Calculated properties

Measurements on C5H9NO3S (P1) at ambient pressure find a volume of 9.70 Å³/atom (298 K, diffraction). PET-OMat-S+D3(BJ) (machine-learned potential) predicts that C₅H₉NO₃S (P1, triclinic) (at p = 4.5 GPa) has a volume per atom of 8 Å^3/atom.
PBEsol predicts that HgGaN₃O₆ (R3, rhombohedral) has a volume per atom of 15 Å^3/atom.